Relaxed structures from a DFT study of Bi on Pb's site in PbZrO3 (Pbam)

They can include metastable forms and reference structures, such as a clean host or a free molecule. Learned potentials proposed many of the starting structures, and made any amorphous part.

A periodic cell (BiO48Pb15Zr16, charge -3), relaxed in HSE06:
80
Lattice="-5.9157 0 8.2202 5.9157 0 8.2202 0 11.8259 0" pbc="T T T"
O -0.06 3.003 1.681
O -0.082 11.704 1.862
Zr 1.399 4.389 2.014
Zr -1.4 7.33 2.037
Zr -1.424 1.465 2.125
O -0.143 8.915 2.199
O 0.033 5.908 2.254
Bi 1.629 1.519 4.101
O -1.829 1.593 4.101
O 1.655 3.928 4.103
Pb -1.894 4.437 4.102
Pb 1.777 7.354 4.11
O -1.716 7.674 4.103
Pb -1.114 10.042 4.099
O 1.391 10.437 4.102
O 2.948 5.878 5.702
O -2.91 5.821 5.777
O 0.042 5.916 5.947
Zr 4.187 1.439 6.036
O -0.144 8.919 6.006
Zr -1.427 1.467 6.077
Zr 1.4 4.391 6.192
Zr -1.399 7.331 6.166
O -3.158 8.665 6.238
Zr -4.401 10.39 6.165
Zr 1.515 10.392 6.173
O 2.704 8.647 6.266
O -2.878 11.728 6.337
O -2.887 2.976 6.426
O 3.163 3.158 6.45
O 3.192 11.508 6.366
O -0.079 11.709 6.354
O -0.063 3.01 6.508
Pb -4.853 1.512 7.934
O 4.573 1.297 8.142
Pb -1.753 4.168 8.134
Pb -1.422 10.694 8.129
O -4.239 4.716 8.212
O 1.674 4.717 8.215
O -1.735 7.21 8.204
O 4.178 7.217 8.219
Pb -4.158 7.697 8.199
Pb 1.752 7.702 8.222
O -4.585 10.123 8.197
O 1.346 10.12 8.226
O -1.343 1.315 8.281
Pb 4.161 4.177 8.293
Pb 4.489 10.689 8.296
Pb 1.065 1.514 8.492
O 3.034 2.981 9.998
O -2.751 3.16 9.985
O 0.113 2.884 10.094
O -3.207 8.65 10.148
O -2.735 11.518 10.051
O 3.034 11.73 10.09
O 0.11 0.08 10.247
Zr 1.384 4.481 10.241
Zr -1.453 7.375 10.248
O 2.758 8.664 10.191
Zr -4.402 10.386 10.249
Zr 1.515 10.39 10.261
Zr -1.728 1.44 10.389
O -0.183 8.958 10.367
O -0.032 5.915 10.451
O 3.001 5.825 10.652
O -2.972 5.879 10.721
O -1.035 1.633 12.323
Pb 1.238 1.601 12.329
O 1.627 4.035 12.323
Pb -1.846 4.535 12.317
Pb 1.827 7.499 12.317
O -1.709 7.728 12.322
Pb -1.137 10.04 12.324
O 1.406 10.214 12.322
O -0.031 5.918 14.199
O -0.189 8.964 14.274
O 0.117 0.086 14.385
Zr 1.384 4.483 14.405
Zr -1.452 7.375 14.397
O 0.112 2.885 14.554

A periodic cell (BiO48Pb15Zr16, charge -4, net moment 1 μB), relaxed in HSE06:
80
Lattice="-5.9157 0 8.2202 5.9157 0 8.2202 0 11.8259 0" pbc="T T T"
O -0.05 3.022 1.643
O 0.187 6.113 1.904
O -0.191 8.993 1.891
Zr -1.413 7.394 2.003
Zr -1.47 1.462 2.08
Zr 1.453 4.342 2.064
O -0.063 11.737 2.23
O -1.515 1.681 4.105
Bi 1.905 2.068 4.107
Pb -1.737 4.496 4.105
O 0.831 4.773 4.105
Pb 1.511 7.064 4.103
O -1.484 7.475 4.108
O 1.304 10.139 4.106
Pb -1.029 10.48 4.092
O 3.026 5.789 5.715
O -2.84 5.795 5.852
O -0.064 11.733 5.987
Zr -1.47 1.46 6.13
Zr 1.454 4.344 6.149
O -3.162 8.709 6.114
Zr 1.555 10.335 6.148
O -2.924 11.779 6.142
Zr 4.277 1.451 6.17
Zr -1.414 7.393 6.208
Zr -4.378 10.363 6.176
O 3.159 11.581 6.222
O 0.193 6.116 6.309
O 2.673 8.621 6.276
O -0.186 8.987 6.339
O -2.916 2.97 6.446
O -0.05 3.025 6.559
O 3.119 3.034 6.822
Pb -4.742 1.522 7.972
Pb -1.726 4.322 8.076
Pb 1.599 7.3 8.085
O -1.212 1.111 8.232
O 4.701 1.101 8.199
O -4.175 4.855 8.21
O 1.74 4.856 8.223
O -1.837 7.216 8.242
O 4.083 7.226 8.191
Pb -1.2 10.438 8.15
O -4.702 10.501 8.207
O 1.222 10.505 8.225
Pb -4.31 7.294 8.339
Pb 4.708 10.438 8.276
Pb 4.192 4.325 8.352
Pb 1.177 1.523 8.458
O -2.793 3.042 9.622
O 0.068 2.948 9.991
O 3.004 2.974 9.988
O -3.239 8.625 10.155
O -0.283 9.095 10.159
O -2.763 11.59 10.205
Zr -1.635 1.452 10.26
Zr 1.395 4.489 10.277
O 0.088 6.057 10.3
Zr -1.463 7.4 10.285
O 2.755 8.711 10.325
Zr -4.358 10.336 10.28
Zr 1.537 10.363 10.256
O 2.994 11.777 10.295
O 0.154 0.176 10.435
O 3.072 5.801 10.585
O -2.895 5.792 10.72
Pb 1.143 1.421 12.325
O -1.144 1.686 12.325
O 1.537 4.155 12.326
Pb -1.778 4.396 12.324
Pb 1.904 7.5 12.322
O -1.496 7.763 12.326
Pb -1.16 10.131 12.333
O 1.228 10.149 12.327
O 0.153 0.177 14.215
Zr 1.395 4.487 14.374
O 0.09 6.058 14.357
Zr -1.464 7.397 14.367
O -0.29 9.1 14.487
O 0.063 2.949 14.662

A periodic cell (BiO48Pb15Zr16, charge -5), relaxed in HSE06 with forces of up to 0.11 eV/Å left:
80
Lattice="-5.9157 0 8.2202 5.9157 0 8.2202 0 11.8259 0" pbc="T T T"
O -0.088 3.041 1.605
O 0.173 6.118 1.892
Zr -1.416 7.404 2
O -0.192 8.999 1.95
Zr -1.464 1.469 2.076
Zr 1.439 4.315 2.112
O -0.045 11.756 2.198
O -1.555 1.641 4.106
Bi 1.97 2.06 4.107
Pb -1.775 4.512 4.105
O 0.828 4.873 4.105
Pb 1.504 7.084 4.104
O -1.504 7.468 4.108
O 1.317 10.188 4.105
Pb -1.016 10.47 4.089
O 3.016 5.787 5.729
O -2.848 5.794 5.844
O -0.045 11.754 6.022
Zr -1.463 1.467 6.135
Zr 4.262 1.456 6.081
Zr 1.439 4.313 6.1
O -3.169 8.701 6.107
Zr -1.416 7.404 6.212
Zr 1.557 10.338 6.156
Zr -4.378 10.361 6.186
O 3.202 11.537 6.25
O -2.899 11.755 6.168
O 0.179 6.122 6.321
O 2.672 8.618 6.272
O -0.187 8.993 6.28
O -2.932 2.961 6.438
O -0.091 3.047 6.601
O 3.105 3.033 6.793
Pb -4.788 1.531 7.975
Pb -1.727 4.307 8.111
Pb 1.582 7.261 8.064
O 4.676 1.109 8.18
O -4.186 4.84 8.215
O 1.731 4.84 8.217
O -1.834 7.222 8.241
O 4.086 7.23 8.191
O -4.69 10.471 8.21
Pb -1.232 10.516 8.183
O 1.236 10.476 8.223
Pb 4.674 10.512 8.242
O -1.238 1.119 8.252
Pb 4.189 4.31 8.318
Pb -4.327 7.257 8.36
Pb 1.13 1.53 8.457
O -2.808 3.041 9.648
O 0.042 2.972 9.969
O 2.988 2.964 9.996
O -3.24 8.622 10.157
O -0.284 9.091 10.18
Zr 1.536 10.359 10.247
O -2.72 11.545 10.175
Zr 1.392 4.483 10.265
O 0.093 6.062 10.284
Zr -1.468 7.397 10.283
O 2.749 8.703 10.332
Zr -4.354 10.339 10.272
O 3.019 11.753 10.271
O 0.172 0.172 10.409
Zr -1.653 1.458 10.35
O 3.065 5.798 10.592
O -2.905 5.791 10.705
Pb 1.265 1.395 12.325
O -0.931 1.711 12.326
O 1.551 4.129 12.326
Pb -1.776 4.379 12.323
Pb 1.905 7.508 12.325
O -1.502 7.755 12.326
Pb -1.149 10.117 12.335
O 1.244 10.161 12.327
O 0.171 0.172 14.24
Zr 1.392 4.481 14.385
O 0.095 6.063 14.369
Zr -1.47 7.393 14.369
O -0.291 9.096 14.465
O 0.039 2.972 14.684

A periodic cell (BiO48Pb15Zr16, net moment 1 μB), relaxed in HSE06:
80
Lattice="-5.9157 0 8.2202 5.9157 0 8.2202 0 11.8259 0" pbc="T T T"
O 0.103 2.911 1.793
O -0.252 9.091 1.949
Zr -1.405 7.388 2.045
Zr 1.405 4.463 2.056
O 0.064 5.989 2.203
O 0.157 0.164 2.529
Bi 1.119 1.415 4.106
O -1.761 1.736 4.108
O 1.686 4.103 4.107
Pb -1.842 4.473 4.103
Pb 1.841 7.419 4.11
O -1.657 7.742 4.109
O 1.369 9.993 4.108
Pb -1.135 10.224 4.109
O 0.159 0.165 5.687
O -2.882 5.857 5.805
O 3.03 5.858 5.822
O 0.07 5.993 6.014
Zr -1.567 1.481 6.134
Zr 4.385 1.44 6.155
Zr 1.405 4.461 6.159
Zr -1.404 7.386 6.171
Zr 1.565 10.347 6.154
Zr -4.36 10.368 6.185
O -2.848 11.719 6.168
O 3.098 11.687 6.158
O -3.197 8.674 6.35
O -0.254 9.093 6.266
O 0.099 2.915 6.423
O 3.083 3.006 6.424
O 2.727 8.686 6.352
O -2.841 3.028 6.495
O -1.15 1.114 8.21
O 4.765 1.112 8.226
Pb -4.753 1.572 8.215
Pb 1.163 1.571 8.221
Pb -1.796 4.318 8.24
Pb 4.12 4.319 8.191
O -4.15 4.79 8.226
O 1.766 4.788 8.209
O -1.757 7.147 8.215
O 4.161 7.148 8.22
Pb -4.13 7.441 8.214
Pb 1.786 7.443 8.225
Pb 4.681 10.344 8.176
O -4.77 10.593 8.242
O 1.146 10.597 8.191
Pb -1.232 10.346 8.263
O 3.081 3.034 9.944
O 0.142 2.877 10.017
O -2.828 3.011 10.013
O -3.184 8.69 10.082
O 2.726 8.682 10.081
O -0.219 9.044 10.133
Zr -1.531 1.439 10.281
Zr 4.348 1.48 10.301
Zr 1.415 4.459 10.271
Zr -1.4 7.375 10.275
Zr -4.35 10.347 10.282
Zr 1.553 10.366 10.252
O -2.824 11.692 10.273
O 3.062 11.724 10.268
O 0.058 5.965 10.396
O 0.095 0.053 10.594
O -2.892 5.863 10.614
O 3.028 5.863 10.63
Pb 1.165 1.462 12.324
O -1.314 1.757 12.328
O 1.659 4.093 12.328
Pb -1.85 4.454 12.322
Pb 1.84 7.452 12.335
O -1.64 7.72 12.328
O 1.391 10.061 12.328
Pb -1.084 10.293 12.337
O 0.098 0.054 14.059
O 0.067 5.973 14.259
Zr 1.416 4.457 14.384
Zr -1.4 7.372 14.382
O -0.226 9.05 14.514
O 0.136 2.882 14.643

A periodic cell (BiO48Pb15Zr16, charge +3), relaxed in DD-RSH-CAM with forces of up to 0.10 eV/Å left:
80
Lattice="-5.9157 0 8.2202 5.9157 0 8.2202 0 11.8259 0" pbc="T T T"
O 0.109 2.897 1.737
O -0.179 9.051 2.004
Zr 1.414 4.37 2.066
Zr -1.318 7.303 2.131
O 0.216 6.026 2.187
O 0.001 0.149 2.592
Pb 1.908 7.128 4.011
Pb -1.258 10.305 3.952
Bi 1.372 0.825 4.149
O -1.477 2.403 4.103
O 1.719 4.226 4.114
O -1.653 7.751 4.116
O 1.466 10.434 4.13
Pb -1.989 4.444 4.502
O -0.053 0.134 5.633
O -0.368 5.531 5.642
O -3.017 5.901 5.77
O 2.807 6.045 5.945
O -2.983 0.08 5.995
O 2.797 0.094 6.04
Zr -1.437 7.407 6.124
Zr 4.344 1.387 6.215
Zr -1.512 1.498 6.203
Zr 1.399 4.373 6.151
Zr 1.547 10.223 6.243
Zr -4.325 10.378 6.188
O 3.143 3.104 6.346
O -2.673 3.239 6.346
O -3.09 8.716 6.326
O -0.089 8.915 6.315
O 2.908 8.851 6.438
O 0.209 2.813 6.524
Pb 4.765 10.188 8.111
O -1.297 1.273 8.215
Pb -4.804 1.512 8.245
Pb 4.086 4.324 8.197
O -4.1 4.683 8.238
O 1.758 4.799 8.239
O -1.659 7.138 8.2
O -4.714 10.604 8.248
O 1.21 10.568 8.243
O 4.701 1.18 8.266
Pb 1.186 1.573 8.302
Pb -1.739 4.278 8.303
O 4.145 7.13 8.322
Pb -4.015 7.336 8.287
Pb 1.839 7.4 8.258
Pb -1.122 10.158 8.38
O 2.988 2.949 9.841
O 0.146 2.868 10.113
O -3.065 8.767 10.061
O -2.741 3.096 10.175
O 2.72 8.629 10.192
O -0.187 9.015 10.15
Zr -4.341 10.246 10.233
Zr -1.537 1.384 10.29
Zr 4.372 1.561 10.31
Zr 1.467 4.356 10.324
Zr -1.295 7.271 10.303
Zr 1.6 10.386 10.305
O 0.234 5.988 10.396
O -3.058 0.05 10.455
O -2.886 5.943 10.546
O -0.002 11.804 10.502
O 3.067 11.766 10.533
O 3.334 5.565 10.936
Pb -1.854 4.156 12.302
Pb 1.834 7.507 12.315
Pb -1.086 10.146 12.344
O -1.364 1.739 12.365
O 1.685 4.015 12.398
O -1.553 7.649 12.351
O 1.325 10.05 12.358
Pb 1.104 1.459 12.465
O -0.032 11.781 14.17
O -0.055 5.859 14.386
Zr -1.425 7.322 14.403
Zr 1.322 4.44 14.461
O 0.198 2.762 14.585
O -0.155 8.961 14.597

A periodic cell (BiO48Pb15Zr16, charge +1), relaxed in DD-RSH-CAM with forces of up to 0.13 eV/Å left:
80
Lattice="-5.9157 0 8.2202 5.9157 0 8.2202 0 11.8259 0" pbc="T T T"
O -0.223 9.033 1.89
O 0.258 2.757 1.999
Zr 1.415 4.485 2.067
Zr -1.407 7.348 2.053
O -0.013 5.9 2.172
O 0.048 0.074 2.518
Bi 0.867 1.541 4.076
O -1.255 1.832 4.106
O 1.65 4.066 4.108
Pb -1.89 4.443 4.096
Pb 1.879 7.463 4.119
O -1.657 7.687 4.108
O 1.325 9.999 4.106
Pb -1.09 10.228 4.117
O 0.05 0.072 5.697
O -2.959 5.914 5.868
O 2.954 5.903 5.856
O 2.953 0.008 6.049
O -0.003 5.908 6.042
Zr 4.367 1.435 6.148
Zr 1.412 4.479 6.147
Zr 1.561 10.392 6.144
O -2.942 11.817 6.06
Zr -1.579 1.444 6.2
O 0.242 2.775 6.245
Zr -1.405 7.344 6.163
Zr -4.371 10.395 6.164
O -2.756 3.075 6.342
O 3.184 3.093 6.344
O -3.173 8.737 6.346
O 2.753 8.747 6.343
O -0.228 9.037 6.317
O -1.171 1.299 8.206
O 4.748 1.308 8.231
Pb -4.756 1.651 8.215
Pb 1.153 1.654 8.208
Pb -1.843 4.283 8.244
Pb 4.072 4.293 8.183
O -4.173 4.569 8.226
O 1.749 4.575 8.21
O -1.759 7.225 8.22
O 4.156 7.223 8.215
Pb -4.086 7.559 8.206
Pb 1.828 7.56 8.228
Pb -1.144 10.149 8.249
Pb 4.772 10.147 8.185
O 1.177 10.548 8.198
O -4.738 10.554 8.235
O 0.219 2.81 10.101
O -2.729 3.094 10.091
O 3.167 3.084 10.099
O 2.747 8.741 10.084
O -3.157 8.752 10.086
O -0.198 8.989 10.086
Zr 4.326 1.444 10.23
Zr -1.549 1.432 10.285
Zr 1.399 4.478 10.278
Zr -1.41 7.34 10.287
Zr -4.354 10.384 10.288
Zr 1.543 10.392 10.27
O -2.975 0.017 10.393
O -0.016 5.899 10.372
O 2.967 11.821 10.371
O -2.969 5.907 10.579
O 2.954 5.917 10.569
O -0.006 11.816 10.581
Pb 1.07 1.547 12.329
O -1.304 1.786 12.328
O 1.643 4.132 12.325
Pb -1.876 4.35 12.328
Pb 1.873 7.461 12.333
O -1.652 7.7 12.328
O 1.313 10.041 12.328
Pb -1.076 10.31 12.329
O -0.001 11.82 14.075
O -0.01 5.901 14.282
Zr 1.404 4.475 14.374
Zr -1.408 7.339 14.369
O 0.218 2.81 14.549
O -0.2 8.991 14.568

A periodic cell (BiO48Pb15Zr16, net moment 1 μB), relaxed in DD-RSH-CAM:
80
Lattice="-5.9157 0 8.2202 5.9157 0 8.2202 0 11.8259 0" pbc="T T T"
O 0.123 2.896 1.834
Zr -1.416 7.366 2.05
O -0.274 9.081 1.966
Zr 1.382 4.48 2.057
O 0.038 5.98 2.175
O 0.133 0.151 2.529
Bi 1.064 1.422 4.101
O -1.741 1.748 4.107
O 1.68 4.133 4.108
Pb -1.899 4.427 4.101
Pb 1.838 7.481 4.111
O -1.674 7.723 4.107
O 1.342 9.985 4.107
Pb -1.134 10.183 4.107
O 0.136 0.153 5.686
O -2.906 5.877 5.838
O 3.015 5.868 5.862
O 0.044 5.985 6.04
Zr -1.583 1.473 6.131
Zr 1.55 10.369 6.15
Zr 4.36 1.408 6.156
Zr 1.382 4.479 6.157
Zr -1.416 7.364 6.164
O -0.275 9.082 6.245
Zr -4.365 10.406 6.174
O -2.873 11.741 6.172
O 3.054 11.704 6.17
O -3.215 8.694 6.315
O 2.705 8.698 6.315
O 0.116 2.904 6.398
O 3.108 3.024 6.378
O -2.826 3.048 6.453
O -1.182 1.218 8.212
O 4.732 1.224 8.225
Pb -4.815 1.647 8.18
Pb 1.102 1.649 8.248
Pb 4.068 4.251 8.178
O -4.173 4.69 8.228
O 1.747 4.693 8.208
O -1.751 7.27 8.216
O 4.165 7.272 8.218
Pb -4.099 7.539 8.205
Pb 1.815 7.543 8.227
Pb 4.727 10.246 8.151
O -4.762 10.464 8.239
O 1.153 10.464 8.194
Pb -1.848 4.249 8.25
Pb -1.19 10.252 8.281
O 3.096 3.055 9.986
O 0.159 2.877 10.056
O -2.804 3.026 10.059
O -3.208 8.699 10.117
O 2.702 8.697 10.119
O -0.258 9.046 10.179
Zr -1.557 1.406 10.279
Zr 4.33 1.472 10.302
Zr 1.405 4.488 10.267
Zr -1.418 7.337 10.273
Zr -4.366 10.365 10.283
Zr 1.55 10.406 10.259
O -2.861 11.701 10.261
O 3.039 11.743 10.264
O 0.04 5.966 10.38
O 0.088 0.065 10.503
O -2.903 5.87 10.574
O 3.008 5.88 10.599
Pb 1.092 1.519 12.326
O -1.293 1.724 12.328
O 1.665 4.117 12.327
Pb -1.915 4.389 12.322
Pb 1.852 7.5 12.329
O -1.665 7.721 12.328
O 1.34 10.089 12.327
Pb -1.094 10.167 12.326
O 0.091 0.067 14.156
O 0.044 5.969 14.275
Zr 1.406 4.488 14.386
Zr -1.417 7.335 14.381
O -0.258 9.046 14.475
O 0.157 2.879 14.598

A periodic cell (BiO48Pb15Zr16, charge -1), relaxed in DD-RSH-CAM with forces of up to 0.13 eV/Å left:
80
Lattice="-5.9157 0 8.2202 5.9157 0 8.2202 0 11.8259 0" pbc="T T T"
O 0.151 2.884 1.823
Zr 1.389 4.504 2.044
Zr -1.41 7.391 2.022
O -0.165 8.977 2.149
Zr -1.539 1.48 2.181
O -0.025 5.918 2.174
O 0.133 0.1 2.4
O -2.273 1.614 4.105
Bi 0.959 1.572 4.097
O 1.619 4.053 4.109
Pb -1.871 4.541 4.102
Pb 1.832 7.584 4.109
O -1.708 7.677 4.107
O 1.482 10.043 4.107
Pb -1.111 10.054 4.108
O 0.137 0.099 5.823
O 2.996 5.838 5.819
O -2.939 5.856 5.779
Zr -1.529 1.486 6.024
O -0.02 5.924 6.042
Zr 4.359 1.475 6.113
O -0.167 8.979 6.065
Zr 1.542 10.404 6.141
Zr 1.387 4.506 6.171
Zr -1.413 7.39 6.191
Zr -4.322 10.427 6.175
O -3.185 8.688 6.26
O 2.745 8.688 6.275
O 3.128 11.666 6.317
O -2.86 11.759 6.258
O 0.141 2.896 6.415
O 3.11 3.03 6.411
O -2.796 3.064 6.425
Pb 4.647 10.604 7.947
O -1.209 1.268 8.173
Pb -4.812 1.662 8.182
Pb 1.099 1.659 8.25
Pb -1.85 4.224 8.194
Pb 4.066 4.225 8.236
O -4.197 4.63 8.209
O 1.723 4.635 8.227
O -1.768 7.241 8.212
O 4.149 7.245 8.223
Pb -4.147 7.748 8.221
Pb 1.766 7.75 8.209
O -4.609 10.214 8.246
O 1.313 10.209 8.188
O 4.707 1.279 8.26
Pb -1.281 10.64 8.466
O -2.799 3.032 10.026
O 3.123 3.071 10.011
O 0.178 2.825 10.104
O -2.792 11.667 10.11
O -3.168 8.691 10.157
O 2.728 8.684 10.183
O 0.006 11.773 10.191
O 3.046 11.763 10.177
Zr -1.556 1.472 10.324
Zr 1.399 4.505 10.257
Zr -1.423 7.359 10.25
O -0.204 8.979 10.298
Zr -4.375 10.402 10.293
Zr 1.588 10.428 10.255
O -0.005 5.915 10.42
O -2.923 5.839 10.619
O 2.971 5.862 10.662
O -1.35 1.577 12.328
Pb 1.32 1.692 12.332
O 1.649 4.031 12.327
Pb -1.92 4.519 12.326
Pb 1.859 7.511 12.312
O -1.692 7.678 12.329
Pb -1.049 10.082 12.32
O 1.361 10.23 12.328
O -0.004 5.917 14.237
Zr 1.4 4.508 14.398
Zr -1.424 7.358 14.403
O -0.213 8.991 14.366
O 0.179 2.826 14.549
O 0.012 11.779 14.469

A periodic cell (BiO48Pb15Zr16, charge -2, net moment 1 μB), relaxed in DD-RSH-CAM with forces of up to 0.10 eV/Å left:
80
Lattice="-5.9157 0 8.2202 5.9157 0 8.2202 0 11.8259 0" pbc="T T T"
O -0.053 11.754 1.743
O -0.001 2.969 1.834
Zr 1.38 4.417 2.004
Zr -1.403 7.315 2.031
Zr -1.464 1.415 2.105
O 0.024 5.922 2.199
O -0.162 8.931 2.204
O -1.761 1.633 4.101
Bi 1.573 1.597 4.103
O 1.615 3.923 4.103
Pb -1.878 4.316 4.089
Pb 1.82 7.384 4.105
O -1.704 7.651 4.102
Pb -1.118 9.969 4.1
O 1.313 10.469 4.103
O 2.931 5.889 5.702
O -2.957 5.878 5.802
Zr 4.251 1.445 6.032
O 0.034 5.931 6.006
O -0.166 8.937 6.001
Zr -1.464 1.421 6.095
Zr -4.335 10.39 6.147
Zr 1.378 4.418 6.2
Zr -1.405 7.314 6.171
O -3.172 8.707 6.193
O 2.711 8.68 6.246
Zr 1.5 10.383 6.173
O -2.975 0.003 6.27
O -2.838 3.044 6.324
O 3.141 3.125 6.303
O 3.092 11.627 6.33
O -0.01 2.98 6.375
O -0.055 11.755 6.477
Pb -4.87 1.54 7.998
Pb 4.728 10.5 8.02
O 4.541 1.621 8.149
Pb -1.747 3.998 8.141
O -4.253 4.565 8.207
O 1.669 4.564 8.218
O -1.738 7.312 8.206
O 4.176 7.312 8.218
Pb -4.117 7.717 8.202
Pb 1.797 7.718 8.22
O 1.312 10.05 8.229
O -4.607 10.052 8.195
O -1.373 1.625 8.279
Pb 4.167 4.003 8.282
Pb 1.036 1.532 8.426
Pb -1.188 10.508 8.387
O 0 11.797 9.953
O -2.771 3.131 10.121
O 3.088 3.055 10.109
O -2.825 11.625 10.088
O 2.933 0.009 10.157
O 0.191 2.807 10.232
Zr 1.398 4.491 10.238
O -3.201 8.679 10.176
O 2.744 8.706 10.235
Zr -4.415 10.381 10.25
Zr -1.441 7.341 10.253
O -0.241 8.99 10.312
Zr 1.577 10.391 10.276
Zr -1.672 1.442 10.394
O -0.029 5.909 10.41
O 2.955 5.881 10.628
O -2.988 5.89 10.722
O -0.971 1.367 12.323
Pb 1.303 1.747 12.317
O 1.652 4.104 12.322
Pb -1.906 4.503 12.32
Pb 1.884 7.385 12.316
O -1.669 7.693 12.323
Pb -1.129 10.014 12.32
O 1.256 10.335 12.322
O -0.027 5.91 14.236
O -0.247 8.996 14.337
O 0.186 2.809 14.419
Zr 1.401 4.491 14.406
Zr -1.44 7.339 14.391
O 0.002 11.8 14.693

A periodic cell (BiO48Pb15Zr16, charge -3), relaxed in DD-RSH-CAM with forces of up to 0.11 eV/Å left:
80
Lattice="-5.9157 0 8.2202 5.9157 0 8.2202 0 11.8259 0" pbc="T T T"
O -0.101 11.728 1.646
O -0.058 3.011 1.84
Zr 1.378 4.381 2.033
Zr -1.387 7.305 2.032
Zr -1.449 1.412 2.101
O 0.053 5.942 2.193
O -0.138 8.933 2.251
Bi 1.589 1.359 4.104
O -1.769 1.665 4.102
O 1.644 3.972 4.102
Pb -1.883 4.232 4.094
Pb 1.819 7.367 4.109
O -1.701 7.646 4.102
Pb -1.146 9.934 4.104
O 1.372 10.564 4.101
O 2.942 5.916 5.715
O -2.954 5.907 5.832
Zr 4.16 1.418 6.035
O 0.058 5.946 6.01
O -0.139 8.934 5.953
Zr -1.455 1.415 6.1
Zr -4.337 10.389 6.147
Zr 1.377 4.381 6.172
Zr -1.388 7.303 6.171
O -3.147 8.726 6.176
O 2.709 8.701 6.237
Zr 1.496 10.43 6.183
O -2.988 0.018 6.272
O -2.83 3.062 6.298
O 3.174 3.174 6.289
O -0.059 3.013 6.362
O 3.166 11.535 6.505
O -0.103 11.728 6.56
Pb -4.906 1.519 7.931
Pb 4.702 10.435 8.024
O 4.523 1.675 8.144
Pb -1.738 4.008 8.138
O -4.259 4.542 8.214
O 1.656 4.54 8.211
O -1.714 7.346 8.206
O 4.199 7.35 8.217
Pb -4.104 7.729 8.23
Pb 1.806 7.732 8.191
O -4.588 10.034 8.187
O 1.33 10.037 8.237
O -1.388 1.672 8.283
Pb 4.18 4.012 8.29
Pb -1.218 10.442 8.391
Pb 1.008 1.522 8.492
O -2.753 11.535 9.926
O -0.004 11.8 9.954
O 3.09 3.069 10.133
O -2.742 3.173 10.137
O 2.925 0.021 10.154
Zr 1.412 4.498 10.228
O -3.205 8.697 10.184
O 2.77 8.726 10.248
Zr -4.421 10.422 10.239
O 0.194 2.82 10.27
Zr -1.44 7.33 10.259
O -0.237 8.996 10.331
Zr 1.579 10.39 10.278
Zr -1.756 1.415 10.39
O -0.014 5.925 10.404
O 2.96 5.91 10.596
O -2.973 5.914 10.71
O -1.04 1.393 12.323
Pb 1.23 1.774 12.322
O 1.664 4.132 12.322
Pb -1.923 4.459 12.323
Pb 1.894 7.367 12.317
O -1.657 7.698 12.322
Pb -1.133 10.004 12.319
O 1.253 10.346 12.322
O -0.014 5.925 14.242
O -0.239 8.997 14.313
O 0.191 2.821 14.377
Zr 1.413 4.497 14.416
Zr -1.44 7.328 14.385
O -0.004 11.8 14.691

A periodic cell (BiO48Pb15Zr16, charge -4, net moment 1 μB), relaxed in DD-RSH-CAM:
80
Lattice="-5.9157 0 8.2202 5.9157 0 8.2202 0 11.8259 0" pbc="T T T"
O -0.162 3.104 1.672
O 0.172 6.108 1.88
O -0.14 8.938 1.941
Zr -1.482 1.529 2.061
Zr 1.399 4.3 2.138
O -0.116 11.688 2.101
O -1.517 1.416 4.096
Bi 1.86 2.002 4.112
Pb -1.68 4.772 4.114
O 0.832 4.895 4.128
Pb 1.552 7.099 4.07
O -1.498 7.207 4.12
O 1.296 10.265 4.102
Pb -1.024 10.664 4.078
O 3.015 5.799 5.732
O -2.831 5.754 5.974
O -3.102 8.744 6.007
Zr -1.485 1.521 6.134
Zr 4.221 1.457 6.107
Zr 1.604 10.315 6.138
O -0.108 11.671 6.1
Zr 1.425 4.395 6.159
Zr -1.446 7.41 6.24
O 2.692 8.614 6.243
Zr -4.38 10.36 6.2
O -0.154 8.936 6.324
O 3.178 11.564 6.277
O -2.909 11.767 6.251
O -0.044 3.028 6.408
O 0.189 6.125 6.371
O -2.944 2.929 6.454
O 3.081 3.041 6.763
Pb -4.781 1.494 7.87
Pb -1.166 10.538 7.944
Pb 1.537 7.275 8.013
Pb -1.825 4.312 8.135
O -1.206 1.194 8.218
O 4.689 1.155 8.177
O 1.711 4.833 8.203
O 4.123 7.269 8.191
O -4.686 10.448 8.208
O 1.245 10.406 8.21
Pb 4.147 4.336 8.324
O -4.173 4.761 8.26
O -1.805 7.219 8.256
Pb -4.384 7.17 8.444
Pb 4.694 10.573 8.423
Pb 1.255 1.551 8.502
O -2.759 3.065 9.857
O 0.124 2.916 9.995
O 2.956 2.925 9.953
O 3.006 11.774 10.147
Zr -1.574 1.419 10.24
Zr 4.481 7.425 10.205
O -3.198 8.647 10.196
Zr 1.533 10.371 10.225
O -2.801 11.655 10.211
Zr 1.39 4.503 10.297
O 0.045 6.005 10.271
Zr -1.446 7.405 10.282
O -0.191 9.023 10.29
Zr -4.322 10.317 10.267
O 0.19 0.165 10.364
O 2.814 8.747 10.445
O 3.078 5.773 10.488
O -2.944 5.814 10.713
Pb 1.132 1.382 12.342
O -1.084 1.626 12.296
O 1.513 4.236 12.331
Pb -1.815 4.407 12.308
Pb 1.875 7.633 12.317
O -1.519 7.691 12.331
Pb -1.126 10.045 12.327
O 1.261 10.26 12.323
O 0.188 0.195 14.259
Zr 1.385 4.487 14.351
O 0.072 6.017 14.429
Zr -1.446 7.4 14.379
O -0.208 9.042 14.351
O 0.06 2.936 14.606
